Calculated properties

compound  space group  case  method  remark  result  experiment
rhombohedral SnCo2CdO6  R3  -  PET-OMat-S (machine-learned potential)  without LO-TO splitting  ω_max(Γ) 609 cm-1  -
cubic SnSi3Ge4  P-43m  biaxial ε_∥ = -1.5%, (111) plane  GFN1-xTB (tight binding)  -  strain-induced change in total energy 4.717 meV per atom; mean biaxial stress (tension positive) -2.108 GPa  -
Y5Si3  P63/mcm  -0.5% uniaxial strain along [0001]  PBEsol  -  density of states N(E) averaged over approximately E_F ± 0.4 eV 0.682 states/eV per atom; strain-induced change in total energy 0.224 meV per atom; stress along the uniaxial loading direction (positive for tension) -0.585 GPa  -
wurtzite GaN  P63mc  -  PBEsol  -  G_Hill 108.2 GPa; E_Hill 272.4 GPa; elastic stiffness c11 346.1 GPa; elastic stiffness c12 127.4 GPa; elastic stiffness c13 91.63 GPa  shear modulus 121 GPa (wurtzite, single crystal, indentation), Young's modulus 305 GPa (hexagonal, Voigt average of measured single-crystal stiffnesses), C11 390 GPa (wurtzite), C12 145 GPa (wurtzite), C13 106 GPa (single crystal, 300 K)
trigonal ReWS3Se  P3m1  -  r²SCAN+D3(BJ)-ATM  -  calculated E_g 0.00 eV  -
tetragonal Ru2PbBaO6  I-42m  -  PBEsol  -  calculated E_g 0.00 eV  -
trigonal Al10TaW  P312  -  SevenNet-l3i5 (machine-learned potential)  -  formation energy from the elements -0.19 eV/atom  -
tetragonal MnN (manganese mononitride)  I-4m2  -  PBE  -  volume 9.9 Å³/atom  -
AgCu2Sn  Pmn21  +1% biaxial strain in the (001) plane, other dimensions held  LDA  -  density of states N(E) averaged over approximately E_F ± 0.2 eV 0.291 states/eV per atom  -
MoWSe2Te2  -  nanosheet  PBEsol  -  lattice parameter a 3.330 Å; lattice parameter b 6.082 Å; average nearest-neighbor distance ⟨d_NN⟩ 2.598 Å; distance between the outermost atomic planes 3.937 Å  -
trigonal Zn8S5Se3  P3m1  -  WC  -  directionally averaged hole effective mass (harmonic mean) 0.411 m_0  -
trigonal MnCdS2  P-3m1  -  r2SCAN  not the ground state  largest single-site spin moment (m_max) 4.432 Bohr magnetons  -
orthorhombic VTiP  Pnma  -  PBE  -  lattice parameter a 6.369 Å; lattice parameter b 3.345 Å; length of lattice vector c 7.659 Å  -
monoclinic Al3Ga4InN8  Cm  -  PBE  -  shortest bond length from Al to its first coordination sphere 1.907 Å; longest Al–neighbour distance in the first coordination sphere 1.949 Å  -
Mo2W2S7Se  -  nanosheet, isotropic in-plane strain of +2%  PBEsol  -  effective mass of electrons 0.35 m_0  -
orthorhombic W3Ge2Si4  Fmm2  +2.4% [010] uniaxial strain, lateral dimensions fixed  PBEsol  -  density of states N(E) averaged over approximately E_F ± 0.2 eV 0.126 states/eV per atom; strain-induced change in total energy 11.10 meV per atom; stress along the uniaxial loading direction (positive for tension) 10.34 GPa  -